Calculated properties

Task: estimate the GGA-PBEsol result for the (001) pyrite-type SnO$_2$ surface (Pa$\bar{3}$, #205) (5.1 Å thin film).
Answer: mean nearest-neighbour (NN) spacing 2.006 Å, vertical distance between the film's topmost and bottommost nuclei 4.184 Å and minimum interatomic distance 1.968 Å

Task: estimate the GGA-PBE result for the (10$\bar{1}$1) ilmenite LiNbO$_3$ surface (17.3 Å thin film).
Answer: surface energy σ 0.6 J/m²

Task: estimate the r2SCAN meta-GGA result for aluminum substituting for beryllium in B2 BeCo (1-in-16 replacement).
Answer: cell parameter a 2.599 Å, mean dopant–neighbour distance over the 8 closest atoms 2.330 Å and relative change in volume per atom 2.973 %

Q: What does GGA-PBEsol give for Li$_2$TaNbO$_6$ (C2, #5) (remark: doubtful: it includes the strain energy of another functional's geometry)?
A: The mixing energy relative to LiNbO$_3$ and LiTaO$_3$ in the C2/m structure is 0.657 meV per atom.

Task: estimate the GGA-PBEsol result for the (11-20) surface of MoGeC2 (P3m1) (8.0 Å film).
Answer: mean nearest-neighbour (NN) spacing 1.937 Å, vertical distance between the film's topmost and bottommost nuclei 6.845 Å and minimum interatomic distance 1.881 Å

Task: estimate the RPBE result for the (001) simple cubic Ge surface (8.1 Å thin film) (remark: doubtful: it includes the strain energy of another functional's geometry).
Answer: surface energy σ 0.3 J/m²
As measured, Ge (Fd-3m) has a surface energy of 1.06 J/m² ({111} implied).

Task: estimate the HSE06 hybrid DFT result for a neutral gallium vacancy (site 3 of 3) in In$_4$Ga$_3$AlN$_8$ (Cm, #8) (periodic cell with 32 atoms).
Answer: net spin magnetic moment per cell 3 μ_B and maximum atom-resolved spin moment 0.640 μ_B

Task: estimate the GGA-PBE result for Mn substituting for Hg (next to 1 Se and 3 Te) in Hg2SeTe (P3m1) (1 in 18).
Answer: substitution energy -0.2 eV

Task: estimate the rev-vdW-DF2 result for a sheet of Ge2SSe (P21/m) (3 layers) (remark: doubtful).
Answer: conduction-band effective mass 2.09 mₑ

Q: What does GGA-PBE give for a neutral N interstitial in W2MoGe2Si4 (Cm) (27-atom cell)?
A: The average DOS within approximately ±0.4 eV of the Fermi level is 0.210 states/eV per atom.

Task: estimate the DFT-LDA result for copper substituting for manganese in MnZnS$_2$ (P4/mmm, #123) (1-in-8 replacement).
Answer: average DOS within approximately ±0.4 eV of the Fermi level 0.383 states/eV per atom, spin polarization near the Fermi level -26.78 %, net spin magnetic moment per cell 27.94 μ_B and maximum atom-resolved spin moment 3.508 μ_B

Q: What does DFT-LDA give for Cd$_4$Se$_3$Te (P3m1, #156)?
A: The calculated HOMO-LUMO gap is 0.000 eV.

Task: estimate the GGA-PBE result for a neutral iron-on-germanium antisite defect in stannite-type Cu$_2$FeGeS$_4$ (periodic cell with 32 atoms) (remark: not the ground state).
Answer: mean radial shift ⟨Δr⟩ of the defect's first neighbours (negative if inward) -0.033 Å and largest atomic shift in the host crystal 0.042 Å

Q: What does PET-OMat-S (machine-learned potential) give for LiMg$_4$B$_3$N$_6$ (Im$\bar{3}$m, #229)?
A: The E$_{form}$ is -0.8 eV atom⁻¹.

Q: What does r2SCAN meta-GGA give for Zn$_2$PBr (P3m1, #156)?
A: The cell parameter a is 3.983 Å, the lattice parameter c is 6.993 Å, the mass density is 4.177 g cm⁻³, the mean nearest-neighbour (NN) spacing is 2.360 Å and the average bond length from Br to its 3 closest atoms is 2.643 Å.

Task: estimate the GGA-PBE result for the (001) orthorhombic PdGe surface (9.5 Å thin film).
Answer: average DOS within approximately ±0.2 eV of the Fermi level 0.520 states/eV per atom

Q: What does PBE0@PBE give for wurtzite ZnTe (P63mc)?
A: The calculated width of the largest electronic gap close to E$_F$ is 3.099 eV and the calculated HOMO-LUMO gap is 3.099 eV.
In the lab, ZnTe (P63mc) shows a band gap of 2.3 eV (nanostructure, micro-photoluminescence of single nanowires at room temperature).

Q: What does GGA-PBEsol give for the (11$\bar{2}$0) CsInO$_2$ surface (P6$_3$/mmc, #194) (3.4 Å thin film)?
A: The mean nearest-neighbour (NN) spacing is 2.257 Å, the vertical distance between the film's topmost and bottommost nuclei is 2.851 Å and the minimum interatomic distance is 2.066 Å.

Task: estimate the GGA-PBE result for zinc substituting for magnesium in MgHf$_2$N$_3$I (P4/mmm, #123) (1-in-4 replacement).
Answer: substitution energy 2.3 eV

Task: estimate the DFT-LDA result for an atomically thin sheet of InSb$_3$Te$_6$ (remark: doubtful).
Answer: electron affinity 4.9 eV

Task: estimate the GGA-PBEsol result for aluminum substituting for cobalt (6-fold site) in Co$_3$S$_4$ (I4$_1$/amd, #141) (1-in-12 replacement) (remark: doubtful: the cells may differ in a second way, such as a distortion that only some of them made, so their differences needn't come from the stated change).
Answer: substitution energy -0.5 eV

Q: What does r2SCAN meta-GGA give for HfSiC2 (R3m) (under +2.25% of biaxial strain in the (0001) plane (on the ordered crystal's own axes))?
A: The calculated width of the largest electronic gap close to E$_F$ is 1.732 eV and the calculated HOMO-LUMO gap is 1.732 eV.

Q: What does GGA-PBE give for SnSi$_3$C$_4$ (P$\bar{4}$3m, #215)?
A: The E$_{form}$ is 0.1 eV atom⁻¹.

Task: estimate the EAM (force field) result for the (111) face-centered cubic Ru surface (11.0 Å thin film).
Answer: surface energy σ 2.7 J/m²